Formula & Space group & Case & Theory & Remark & Result & expt. \\
\hline
LaAuSn & P6₃mc, no. 186 & -2% biaxial strain parallel to (0001) & HSE06 & - & mean atomic volume 25.8 Å³ per atom & - \\
Cd₂Zn₃SSe₄ & R3m, no. 160 & -1.5% biaxial strain parallel to (112̄0) & r²SCAN & - & lowest zone-center optical phonon frequency (negative if imaginary) 26.76 cm^-1 & - \\
CaLa2Ga3 & P4/mmm & - & HISS & without LO-TO splitting & highest phonon wavenumber at q = 0 (without LO–TO splitting) 190 cm^-1 & - \\
Sn₆SSe₃Te₂ & Pmm2, no. 25 & in the Pb₆SSe₃Te₂ lattice & LDA & doubtful: the k-points may have missed a band edge, or a crossing of bands & calculated lowest direct bandgap 0.363 eV & - \\
Al₂Ga₂GeSb₂Te & C2, no. 5 & - & MS0 & - & CBM effective mass 0.17 m0 & - \\
ZnAl₂SnBi₄ & I4̄2m, no. 121 & - & GGA-PBEsol & without LO-TO splitting & highest phonon wavenumber at q = 0 (without LO–TO splitting) 284 cm^-1 & - \\
Ta3Mo & Cmcm & on the lattice of V3Mo & HSE06 & - & density of states within about 0.2 eV of the Fermi energy 0.697 states/eV per atom & - \\
Ni₂PtAg₃Bi₆ & R3̄, no. 148 & +0.5% biaxial strain parallel to (0001) & PET-OMAD-S (machine-learned potential) & - & mean atomic volume 22.7 Å³ per atom & - \\
Ir3In2Al & P4/mmm & - & GGA-PBEsol & without LO-TO splitting & highest phonon wavenumber at q = 0 (without LO–TO splitting) 364 cm^-1 & - \\
Li₅Pt & P6̄2m, no. 189 & - & MACE-MPA-0 (machine-learned potential) & without LO-TO splitting & highest phonon wavenumber at q = 0 (without LO–TO splitting) 398 cm^-1 & - \\
ordered Ge₀.₇₅Si₀.₂₅ & P4̄m2, no. 115 & at 8 GPa & HSE06 & - & calculated lowest direct bandgap 1.146 eV & - \\
GaAl₅P₆ & C222, no. 21 & - & M08-HX & - & calculated lowest direct bandgap 4.149 eV & - \\
Cd₂NF & I4₁/amd, no. 141 & - & HSE06 & doubtful: it includes the strain energy of another functional's geometry & formation energy from the elements -0.51 eV/atom & - \\
ZnCdN₄F₄ & C2/m, no. 12 & - & r2SCAN+D3(BJ) & - & mean atomic volume 14.8 Å³ per atom & - \\
MgPt & P4/mmm & - & HSE06 & - & calculated energy band gap 0.00 eV & - \\
Ti₃Zn₂Cd & Cmmm, no. 65 & in the Ti₃Zn₂Ga lattice & r²SCAN & - & net magnetic moment μ 0.44 μB/atom & - \\
ScTiFe₂Re₂ & Imm2, no. 44 & - & MACE-MPA-0 (machine-learned potential) & - & elastic Debye temperature θ_D 353.3 K & - \\
YHf₂N₃ & P3̄m1, no. 164 & - & HSE06 & - & mean atomic volume 12.4 Å³ per atom & - \\
Ca3GeS4 & Pmm2 & - & GGA-PBEsol & - & calculated lowest direct bandgap 1.150 eV & - \\
Ni2In-type BaF₂ & - & - & r²SCAN & - & volumetric mass density 5.773 g/cm^3; avg. NN distance r_NN 2.679 angstrom; unit cell dimension a 4.403 angstrom; lattice parameter c 6.009 angstrom; min. NN distance for Ba 2.542 angstrom & BaF2 (Fm-3m): density 4.89 g/cm³ (printed as specific gravity) \\
Fr2RhF5 & P4/mmm & -3% biaxial strain in the (001) plane & r²SCAN & - & calculated lowest direct bandgap 0.694 eV & - \\
La₆Tl₃In & Pmm2, no. 25 & - & PET-OMAD-S (machine-learned potential) & - & mean atomic volume 30.8 Å³ per atom & - \\
PtPbBiO6 & P312 & +2.4% biaxial strain in the (0001) plane & r²SCAN & - & density of states within about 0.2 eV of the Fermi energy 0.317 states/eV per atom; strain energy E_s 10.93 meV/atom; half-trace of the in-plane stress tensor (compression negative) 5.228 GPa & - \\
AlB2N2P & I-4m2 & at 20 GPa & vdW-DF3-opt1 & - & mean atomic volume 8.7 Å³ per atom & - \\
BaAg₂S₂ & P3̄m1, no. 164 & - & WC & - & mean atomic volume 23.2 Å³ per atom & volume 23.97 Å³/atom (diffraction) \\
ZnInGaGeN₄ & Pm, no. 6 & - & HSE06 & - & calculated energy band gap 1.15 eV & - \\
Mg₂CdZn₂Se₅ & R3m, no. 160 & +1% biaxial strain parallel to (0001) & GGA-PBEsol & - & mean atomic volume 25.3 Å³ per atom & - \\
Sc6In3PN2 & C2/m & - & r²SCAN & - & lowest zone-center optical phonon frequency (negative if imaginary) 79.69 cm^-1 & - \\
ordered Sn₀.₅Ge₀.₂₅Si₀.₂₅ & C2, no. 5 & uniaxial strain ∥ [100]: +2.4%, transverse dimensions constant & LAK & - & density of states within about 0.2 eV of the Fermi energy 0.009 states/eV per atom; strain energy E_s 5.537 meV/atom; uniaxial stress (tension positive) 2.465 GPa & - \\
Ca₂PtAu & Fm3̄m, no. 225 & - & PET-OMAD-S (machine-learned potential) & - & bulk modulus B 65 GPa & - \\
hexagonal close-packed Re & - & - & LDA & - & calculated energy band gap 0.00 eV & band gap 0 eV (a metal, no gap) \\
MgHgZn2Te4 & P3m1 & -1% biaxial strain in the (0001) plane & HSE06 & - & calculated energy band gap 1.30 eV & - \\